1. Ti₄Pt₄Ge₃Si (Pmm2): PET-OMat-S (machine-learned potential) (remark: without LO-TO splitting) highest phonon wavenumber at q = 0 (without LO–TO splitting) 327 cm⁻¹
2. BiTeI (bismuth telluride iodide) (C2/m): HSE06+D3(BJ) (remark: without LO-TO splitting) highest phonon wavenumber at q = 0 (without LO–TO splitting) 158 cm⁻¹; vs measured: BiTeI (trigonal layered ambient-pressure phase, P3m1): highest zone-centre phonon = 150 cm⁻¹ (single crystal, polarised Raman spectroscopy)
3. V₂ZrTiN₄ (Cmmm): PET-MAD-S 1.6 (machine-learned potential) (remark: not the ground state; without LO-TO splitting) highest phonon wavenumber at q = 0 (without LO–TO splitting) 657 cm⁻¹
4. AgMn₂GaTe₄ (I-42m), using the AgZn₂GaTe₄ cell parameters: r2SCAN (remark: without LO-TO splitting) highest phonon wavenumber at q = 0 (without LO–TO splitting) 213 cm⁻¹
5. CaYAu₂Ge₂ (P-3m1): PBEsol (remark: without LO-TO splitting) highest phonon wavenumber at q = 0 (without LO–TO splitting) 203 cm⁻¹
6. dhcp palladium, -1.6% axial strain in the [11-20] direction: MEAM (force field) (remark: without LO-TO splitting) highest phonon wavenumber at q = 0 (without LO–TO splitting) 193 cm⁻¹
7. LaTiO (P4/nmm): rVV10 (remark: without LO-TO splitting) highest phonon wavenumber at q = 0 (without LO–TO splitting) 330 cm⁻¹
8. K₂SeCl₄ (I4/mmm): PBE0 (remark: without LO-TO splitting) highest phonon wavenumber at q = 0 (without LO–TO splitting) 271 cm⁻¹
9. SrMgLa₂ (Fm-3m): BLYP (remark: without LO-TO splitting) highest phonon wavenumber at q = 0 (without LO–TO splitting) 135 cm⁻¹
10. Pb₂ZnSnTe₄ (R-3m), using the Pb₂CdSnTe₄ cell parameters: PBEsol (remark: without LO-TO splitting) highest phonon wavenumber at q = 0 (without LO–TO splitting) 125 cm⁻¹
11. Ga₅N₄Sb (Cm): PBEsol (remark: without LO-TO splitting) highest phonon wavenumber at q = 0 (without LO–TO splitting) 593 cm⁻¹
12. Hf₃SnH (Pm-3m): MACE-MPA-0 (machine-learned potential) (remark: without LO-TO splitting) highest phonon wavenumber at q = 0 (without LO–TO splitting) 877 cm⁻¹
13. Nb4B2SnTe (P-6m2), +1.2% uniaxial strain along [11-20]: r2SCAN (remark: without LO-TO splitting) highest phonon wavenumber at q = 0 (without LO–TO splitting) 618 cm⁻¹
14. B2 ruthenium aluminide (Pm-3m): LDA (remark: without LO-TO splitting) highest phonon wavenumber at q = 0 (without LO–TO splitting) 327 cm⁻¹
15. cubic titanium monocarbide, +1.5% axial strain in the [001] direction: PBEsol (remark: without LO-TO splitting) highest phonon wavenumber at q = 0 (without LO–TO splitting) 545 cm⁻¹
16. CuAg2Al (I4/mmm), on the lattice of CuAg2In: optB88-vdW (remark: without LO-TO splitting) highest phonon wavenumber at q = 0 (without LO–TO splitting) 158 cm⁻¹
17. PbHfO3 (Ima2): r2SCAN (remark: without LO-TO splitting) highest phonon wavenumber at q = 0 (without LO–TO splitting) 786 cm⁻¹
18. MoAgPt (I4mm): PBEsol (remark: without LO-TO splitting) highest phonon wavenumber at q = 0 (without LO–TO splitting) 225 cm⁻¹
19. Rb₂LaBiTe₄ (P2/m): PBEsol (remark: without LO-TO splitting) highest phonon wavenumber at q = 0 (without LO–TO splitting) 139 cm⁻¹
20. OsSbS (P2₁/c): r2SCAN (remark: without LO-TO splitting) highest phonon wavenumber at q = 0 (without LO–TO splitting) 430 cm⁻¹
21. Ni₅Li (P4/mmm): r2SCAN (remark: without LO-TO splitting) highest phonon wavenumber at q = 0 (without LO–TO splitting) 387 cm⁻¹
22. Rb₂TeCl₂Br₄ (I4/m): revPBE0 (remark: without LO-TO splitting) highest phonon wavenumber at q = 0 (without LO–TO splitting) 260 cm⁻¹
23. NaAuI2 (P63/mmc): PET-OMAD-S (machine-learned potential) (remark: without LO-TO splitting) highest phonon wavenumber at q = 0 (without LO–TO splitting) 214 cm⁻¹
24. Fe₄Al₃ (I4/mmm), +3% axial strain in the [001] direction: PET-OMat-S (machine-learned potential) (remark: without LO-TO splitting) highest phonon wavenumber at q = 0 (without LO–TO splitting) 353 cm⁻¹
25. CaAu₂In (P4/mmm): PBEsol (remark: without LO-TO splitting) highest phonon wavenumber at q = 0 (without LO–TO splitting) 201 cm⁻¹
26. In3AlAs2Sb2 (Pmm2): PET-OMAD-S (machine-learned potential) (remark: without LO-TO splitting) highest phonon wavenumber at q = 0 (without LO–TO splitting) 317 cm⁻¹
27. 1T-hafnium diselenide: vdW-DF3-opt1 (remark: without LO-TO splitting) highest phonon wavenumber at q = 0 (without LO–TO splitting) 216 cm⁻¹
28. YRu (P6₃/mmc): MACE-MPA-0 (machine-learned potential) (remark: without LO-TO splitting) highest phonon wavenumber at q = 0 (without LO–TO splitting) 266 cm⁻¹
29. NbW₆ (R-3m): PBEsol (remark: without LO-TO splitting) highest phonon wavenumber at q = 0 (without LO–TO splitting) 248 cm⁻¹
30. RhTeS₂ (C2/m), +2.4% biaxial strain in (001), no Poisson relaxation: PBEsol (remark: without LO-TO splitting) highest phonon wavenumber at q = 0 (without LO–TO splitting) 343 cm⁻¹
31. Ta₂Co (I4/mcm): PBEsol (remark: without LO-TO splitting) highest phonon wavenumber at q = 0 (without LO–TO splitting) 333 cm⁻¹
32. ScInN₂ (R-3m): PET-OMAD-S (machine-learned potential) (remark: without LO-TO splitting) highest phonon wavenumber at q = 0 (without LO–TO splitting) 570 cm⁻¹